Simulation summary

When hexagonal titanium copper gallium carbide Ti4CuGaC2 [P-6m2, No. 187] is calculated with r2SCAN, the formation energy is -0.69 eV per atom. When tetragonal platinum nickel silicide PtNi3Si2 [P4mm, No. 99] is calculated with r2SCAN, the resistivity times mean free path, ρλ (along c) is 34.34 10⁻¹⁶ Ω m². When ceria (CeO2) [Fm-3m] is calculated with SOGGA, the volume is 13.0 Å³ per atom. Measurements on it find a volume of 13.18 Å³/atom (298 K, diffraction). We ran PET-MAD-S 1.6 (machine-learned potential) on orthorhombic Si2CSn [Fmm2, No. 42] and found that its shear modulus (Hill average) is 52.15 GPa, its Young's modulus (Hill average) is 133.2 GPa, its Poisson's ratio (Hill average) is 0.277, its longitudinal speed of sound in a polycrystal is 6.358 km/s, its transverse speed of sound in a polycrystal is 3.529 km/s and its elastic Debye temperature is 442.2 K.